DFT results

TaMo3 (space group Immm), +3% shear strain between [010] and [001] | DFT-PBEsol | minimum optical phonon frequency ω_min at the Γ point (imaginary modes negative): 165.3 1/cm
MgAg2SiSe4 (space group I-42m) | DFT-HSE06 | calculated energy band gap: 1.78 eV
ScNb4Cu (space group P4/mmm) | DFT-PBEsol (remark: without LO-TO splitting) | top zone-centre optical mode: 226 1/cm
tetragonal CuTl2PS2 (space group I-4m2, tetragonal) | DFT-PBEsol | calculated energy band gap: 0.00 eV
tetragonal AgIn2AsSe2 (space group I-4m2, tetragonal) | DFT-r2SCAN | a: 4.273 angstrom | unit-cell edge length c: 18.57 angstrom | crystal density: 5.588 g/cc | avg. NN distance rNN: 2.634 angstrom
Co3N (space group P6322), -0.75% uniaxial strain along [0001] | DFT-PBEsol | volume per atom: 9.2 Å³ per atom
LT-ZrMo2O8 | DFT-PBEsol | volume per atom: 18.0 Å³ per atom [experimental value: volume 17.87 Å³/atom (diffraction)]
CdBe3Se3Te (space group R3m) | mTASK | calculated direct band gap: 3.182 eV
tetragonal magnesium tin nitride (MgSnN2) (space group I-42d, tetragonal), uniaxial strain ∥ [100]: +2% | PBEsol on HSE06 bands+SOC | orientation-averaged electron mobility at 300 K: 1039 cm² V⁻¹ s⁻¹ | μe along the stress axis at 300 K: 1037 cm² V⁻¹ s⁻¹ | mean electron mobility transverse to the applied stress at 300 K: 1040 cm² V⁻¹ s⁻¹
corundum-type Ga2O3, biaxially strained by -2.4% in the (10-10) plane | DFT-PBEsol | total energy per atom referenced to zero strain: 13.22 meV per atom | average in-plane stress (tensile positive): -9.240 GPa
monoclinic scandium niobium vanadium oxide (Sc2NbVO7) (space group Cm, monoclinic) | PBEsol+SOC | largest local spin magnetic moment μ_spin: 1.592 Bohr magnetons | maximum absolute m_orb over all atomic sites: 0.044 Bohr magnetons
tetragonal In2BP3 (space group I-4m2, tetragonal), biaxially strained by -2.4% in the (001) plane | DFT-PBEsol | volume per atom: 19.5 Å³ per atom
monoclinic sodium lithium potassium sulfide (NaLiK2S2) (space group C2, monoclinic) | DFT-r2SCAN | volume per atom: 25.7 Å³ per atom
Ge2BiSbSe5 (space group Cm) | PET-OMat-S (machine-learned potential) | minimum optical phonon frequency ω_min at the Γ point (imaginary modes negative): -68.39 1/cm
ZrNbAs (space group I4/mmm) | DFT-HSE06 | density of states N(E) averaged over approximately EF ± 0.2 eV: 0.472 states/eV per atom
Rb2KTlCl4 (space group P2/m) | RS-DDH | calculated energy band gap: 6.61 eV
hexagonal yttrium molybdenum boride (YMo2B6) (space group P6/mmm, hexagonal), same cell size and shape as YNb2B6 | PBEsol+SOC | density of states N(E) averaged over approximately EF ± 0.2 eV: 0.514 states/eV per atom
rhombohedral Ba-Cu-Zn compound Ba2CuZn (space group R3m, rhombohedral), 4.5 GPa | DFT-r2SCAN (remark: without LO-TO splitting) | top zone-centre optical mode: 159 1/cm
orthorhombic GaInNAs (space group Pmn2_1, orthorhombic) | DFT-r2SCAN | volume per atom: 18.7 Å³ per atom
defect zinc-blende Si3P4 | MGGAC | hole effective mass mh* harmonically averaged over directions: 0.350 m₀
NaRbSeO4 (space group I-4) | DFT (LDA) (remark: doubtful: it includes the strain energy of another functional's geometry) | formation enthalpy: -1.53 eV/atom
cubic ordered Rb0.5K0.5Br (space group Fm-3m, cubic) | LAK | formation enthalpy: -2.08 eV/atom
Ti4Ni3Cu (space group Pmmm) | DFT-PBEsol | volume per atom: 13.3 Å³ per atom
rhombohedral scandium gallium aluminum nitride (ScGa2Al2N5) (space group R3m, rhombohedral), biaxially strained by +0.5% in the (0001) plane | DFT-PBEsol | minimum optical phonon frequency ω_min at the Γ point (imaginary modes negative): 65.04 1/cm